CoPdNi (space group Imm2) (+1.6% biaxial strain in the (001) plane, other dimensions held) was studied in DFT-PBEsol, where its calculated band gap E_g equals 0.00 eV.
huanzalaite (MgWO4) (-1.5% uniaxial strain along [010]) was studied in PET-OMAD-S+D3(BJ) (machine-learned potential), where its energy difference ΔE with respect to the unstrained lattice equals 1.228 meV atom⁻¹ and its σ_uniaxial (tensile > 0) equals -2.501 GPa.
TiNiAl6 (space group C2) was studied in MACE-MPA-0 (machine-learned potential), where its bulk modulus B equals 118 GPa.
MnRu2Ga (space group R-3m) (-1.5% biaxial strain in the (10-10) plane) was studied in DFT-r2SCAN, where its magnetic moment equals 0.00 μB per atom.
EuMg2AgSi (space group I4mm) was studied in DFT-PBEsol, where its volume per atom equals 21.9 Å3/atom.
BaPdAs (space group P-6m2) was studied in AM05, where its calculated band gap E_g equals 0.00 eV.
Ga4AlInN6 (space group Cmmm) (+1.6% uniaxial strain along [001]) was studied in HISS, where its calculated minimum direct band gap equals 3.533 eV, its energy difference ΔE with respect to the unstrained lattice equals 1.925 meV atom⁻¹ and its σ_uniaxial (tensile > 0) equals 3.921 GPa.
TiTaAl (space group P63/mmc) was studied in DFT-PBEsol, where its bulk modulus B equals 157 GPa.
Within DFT-r2SCAN, In6N4PAs (space group P3m1) (-2% biaxial strain in the (0001) plane) is found to have a half-trace of the in-plane stress tensor (compression negative) of -3.982 GPa.
LiCaLuF6 (space group P3) (-0.8% uniaxial strain along [1-100]) was studied in DFT-r2SCAN, where its cell parameter along the c axis equals 3.563 Å, its crystal density equals 5.576 g/cc, its average nearest-neighbor distance ⟨d_NN⟩ equals 2.159 Å, its shortest bond length from Li to its first coordination sphere equals 2.083 Å and its longest Li–X distance (X = first-shell neighbor) equals 2.199 Å.
Within rSCAN, TaPt4S6Se4 (space group P3m1) (remark: doubtful: it includes the strain energy of another functional's geometry) is found to have an E_form of -0.54 eV/atom.
Within PBEsol+D3(BJ), O (space group C2/m) (at 1.5 GPa) is found to have a volume per atom of 10.4 Å3/atom.
Within GW (G0W0 from PBEsol), RbHg2InTe4 (space group I222) is found to have a calculated minimum direct band gap of 2.190 eV.
Within DFT-r2SCAN, K2NiCoH6 (space group P-3m1) is found to have a bulk modulus B of 34 GPa.
XeC2O4F2 (space group C2/m) was studied in rMS-RPBEl, where its effective mass of electrons equals 2.66 m₀.
Ru6Al4SiGe (space group C2/m) (+1% uniaxial strain along [100]) was studied in TM, where its volume per atom equals 13.1 Å3/atom.
NiS2F2 (space group C2/m) was studied in rev-vdW-DF2, where its magnetic moment equals 0.35 μB per atom.
LuCuNiGe2 (space group I-4m2) was studied in DFT-PBEsol, where its density of states within about 0.2 eV of the Fermi energy equals 0.372 states/eV per atom.
Si2CN4 (space group Aea2) (+1% uniaxial strain along [010], other dimensions held) was studied in DFT-r2SCAN (remark: doubtful), where its harmonic average of the effective mass of holes over crystal directions equals 2.054 m₀.
As measured, C6H8N2O2 (P21/c) has a volume of 9.13 Å³/atom (100 K, diffraction). C6H8N2O2 (space group P21/c) was studied in r²SCAN+D4, where its volume per atom equals 8.5 Å3/atom.
Within r²SCAN+D3(BJ), TiMo3S2Se4Te2 (space group P3m1) is found to have a density of states within about 0.4 eV of the Fermi energy of 0.222 states/eV per atom, a spin polarization near E_F of 23.11 % and a largest single-site spin moment (m_max) of 0.716 μB.
TiHf2TaSi4 (space group Pmmm) was studied in PET-OMAD-S (machine-learned potential), where its volume per atom equals 16.0 Å3/atom.
Cd4AsSe2I (space group Aem2) was studied in DFT-HSE06, where its crystal density equals 5.359 g/cc, its average nearest-neighbor distance ⟨d_NN⟩ equals 2.648 Å, its lattice constant a equals 8.949 Å, its unit cell dimension b equals 8.953 Å and its cell parameter along the c axis equals 12.52 Å.
Within BLYP, Sn2SiGe2 (space group R3m) is found to have a density of states within about 0.2 eV of the Fermi energy of 0.080 states/eV per atom.